Calculated properties

[PBE+D3(BJ)] AlVSe2S2 (P2/m), m/n superlattice, m = 2, n = 2: magnetic moment per atom = 0.1 μB/atom
[RPBE] ScGaAlBP4 (P1), m/n superlattice, m = 2, n = 2: enthalpy of formation = -0.4 eV atom⁻¹
[DFT-r2SCAN] molybdenum telluride MoTe2, 2D sheet, 180°-twisted bilayer, Te-on-Te stacking: valence band maximum below the vacuum level = 5.0 eV
[PBEsol+D3] ordered GaSe0.5S0.5, 2D sheet, bilayer, one layer rotated by 180°, S at the hollow site (remark: doubtful): valence band maximum below the vacuum level = 5.3 eV
[DFT-PBE] tantalum niobium carbide TaNbC (P3m1): DOS within ~0.4 eV of EF = 0.384 states/eV per atom
[MACE-MPA-0+D3(BJ) (machine-learned potential)] ordered Al0.5Ga0.5P (P-4m2), m/n superlattice, m = 2, n = 2: G_VRH = 41.88 GPa, VRH Young's modulus = 109.2 GPa, VRH Poisson's ratio = 0.304, Vickers hardness (empirical model) = 6.325 GPa, longitudinal wave velocity of the polycrystalline aggregate = 6.752 km s⁻¹, transverse acoustic velocity vT in polycrystalline form = 3.585 km s⁻¹
[DFT (LDA)] vanadium tin selenide VSnSe4 (P2/m) (remark: doubtful: it includes the strain energy of another functional's geometry): enthalpy of formation = -0.4 eV atom⁻¹
[PBE+D3(BJ)] Sb2SeTe2, sheet, two layers, parallel, Te over Te (remark: doubtful): EA = 4.9 eV
[DFT (LDA)] yttrium aluminum germanide YAlGe (Cmcm): cell volume per atom = 19 Å³ per atom; vs measured: volume 20.31 Å³/atom (diffraction)
[MACE-MPA-0 (machine-learned potential)] intermetallic NiVPt (P4/mmm), m/n superlattice, m = 2, n = 2: cell volume per atom = 15 Å³ per atom
[DFT-r2SCAN] FePt2Ni (Pmmm) (remark: doubtful: it includes the strain energy of another functional's geometry): enthalpy of formation = -0.3 eV atom⁻¹
[PET-OMat-S (machine-learned potential)] intermetallic RuRhCoNi (Pm), m/n superlattice, m = 1, n = 1: compression modulus = 220 GPa
[DFT-PBEsol] intermetallic NiCuIn (P3m1): cell volume per atom = 15 Å³ per atom
[DFT-r2SCAN] TaNbCS (Imm2): theoretical band gap = 0.0 eV
[MACE-MPA-0 (machine-learned potential)] nickel palladium germanide NiPdGe2 (P21/m), m/n superlattice, m = 1, n = 1: compression modulus = 114 GPa
[PET-OMat-S (machine-learned potential)] AlInGa2Sb4 (Pm), 1 + 1 superlattice: enthalpy of formation = -0.1 eV atom⁻¹
[DFT-PBE] MgZnSn2Se4 (Pm), 2 + 2 superlattice: hole effective mass (harmonic mean over directions) = 0.503 m_e
[DFT-r2SCAN] intermetallic AuCuSn2 (Pmma): DOS within ~0.4 eV of EF = 0.352 states/eV per atom
[PBE+D3(BJ)] WSeTe (P-6m2): enthalpy of formation = -0.3 eV atom⁻¹
[DFT-PBEsol] ScTlSeS (P21/m), m/n superlattice, m = 2, n = 2: enthalpy of formation = -1.3 eV atom⁻¹
[PBEsol+D3(BJ)] tin zinc telluride SnZnTe2, 2D sheet, untwisted bilayer, Te facing a hollow of the other layer (remark: doubtful): EA = 5.4 eV
[PET-OMAD-S+D3(BJ) (machine-learned potential)] SiSSe, 2D sheet, 180°-twisted bilayer, Se-on-Se stacking: interlayer binding energy of the bilayer = 0.533 J/m2
[PET-MAD-S 1.6 (machine-learned potential)] CsKAl2F8 (P-4m2), 1 + 1 superlattice: cell volume per atom = 18 Å³ per atom
[DFT-PBE] AlGaN2 (P3m1), 3 + 3 superlattice: hole effective mass (harmonic mean over directions) = 0.650 m_e
[PBE+D3(BJ)] HfSTe, 2D sheet, 2L, parallel orientation, S eclipsing S: unit-cell edge length a = 3.748 Å, mean nearest-neighbour distance = 2.653 Å, out-of-plane distance between the outermost atoms = 9.496 Å, distance between the centres of the two layers = 6.263 Å
[PBE+D3(BJ)] titanium telluride TiTe2, 2D sheet, bilayer, 0° twist, Te over deeper-lying Te: unit-cell edge length a = 3.673 Å, mean nearest-neighbour distance = 2.749 Å, out-of-plane distance between the outermost atoms = 9.975 Å, distance between the centres of the two layers = 6.456 Å
[MACE-MPA-0+D3(BJ) (machine-learned potential)] Sr6SnGeO2 (P4/mmm), 1 + 1 superlattice: enthalpy of formation = -1.6 eV atom⁻¹
[DFT (LDA)] MoVTeSSe2 (P3m1), m/n superlattice, m = 2, n = 2: DOS within ~0.4 eV of EF = 0.410 states/eV per atom, spin polarisation near the Fermi level = -20.77 %, maximum local spin moment = 0.811 μB
[PET-OMat-S (machine-learned potential)] ordered CoGe0.5Si0.5 (Pmn21): cell volume per atom = 13 Å³ per atom
[PBEsol+D3(BJ)] ordered In0.5Ga0.5Te, 2D sheet, bilayer, one layer rotated by 180°, Te at the hollow site: theoretical smallest direct gap = 0.862 eV
[GLLB-SC] Mg3S2Se (R3): theoretical band gap = 5.8 eV
[WC] Ti2AgCu (P4mm): DOS within ~0.4 eV of EF = 0.639 states/eV per atom